Q: What does hybrid DFT (HSE06) give for Sr2Sc2O5 (space group P4/mmm) (-2% uniaxial strain along [100])?
A: The calculated band gap is 3.53 eV.

Q: What does DFT-PBEsol give for Co3NP (space group Cmcm)?
A: The volume is 9.3 Å³/atom.

Q: What does HSEsol give for Hf2NbGa2 (space group P4/mbm)?
A: The calculated band gap is 0.00 eV.

Task: estimate the optB88-vdW result for LaSn₂BiO₆ (space group #148) (+0.5% uniaxial deformation along [112̄0]).
Answer: mean electron mass 0.73 m_e

Task: estimate the DFT-PBEsol result for IrCoCu2Al6 (space group P-3m1) (P-3m1 order with 33% unlike pairs).
Answer: energy of formation -0.49 eV/atom

Q: What does DFT (r2SCAN) give for Nb4W2Mo3 (space group P-3m1) (-1% biaxial strain in the (0001) plane)?
A: The energy relative to the unstrained cell is 3.440 meV/atom and the mean in-plane stress, positive in tension is -3.060 GPa.

Task: estimate the DFT-PBEsol result for orthorhombic CaTiO₃.
Answer: static permittivity 506.1
In the lab, it shows a static permittivity of 330 (25 K, low-frequency dielectric measurement).

Task: estimate the DFT-PBEsol result for KAt (space group #216).
Answer: energy of formation -1.30 eV/atom

Q: What does DFT-PBEsol give for TiSi2O6 (space group C222) (at 5 GPa)?
A: The volume is 15.1 Å³/atom.

Q: What does DFT-PBEsol give for Ba₂Ta₃O₈ (space group #12)?
A: The volume is 15.3 Å³/atom.

Task: estimate the DFT (r2SCAN) result for MgBeZn₂S₄ (space group #121).
Answer: volume 18.8 Å³/atom

Task: estimate the DFT (r2SCAN) result for Pd₅Ag₂Cu₂Sn₃ (space group #44).
Answer: density of states within about 0.4 eV of the Fermi level 0.362 states/eV per atom

Q: What does r2SCAN+SOC give for Ac₂CrAlO₆ (space group #123) (remark: not the ground state)?
A: The largest spin moment on one atom is 2.752 μB and the largest orbital moment on one atom, in size is 0.021 μB.

Q: What does DFT (r2SCAN) give for MnAl (space group #123) (parallel spins)?
A: The net moment is 1.34 μB/atom.

Q: What does SevenNet-l3i5 (machine-learned potential) give for LiLu₂NbO₆ (space group #14) (ε_biax = +1.6% in the (010) plane)?
A: The energy relative to the unstrained cell is 2.793 meV/atom and the mean in-plane stress, positive in tension is 2.236 GPa.

Q: What does hybrid DFT (HSE06) give for CuAl₂PS₂ (space group #119)?
A: The calculated smallest direct gap is 2.320 eV.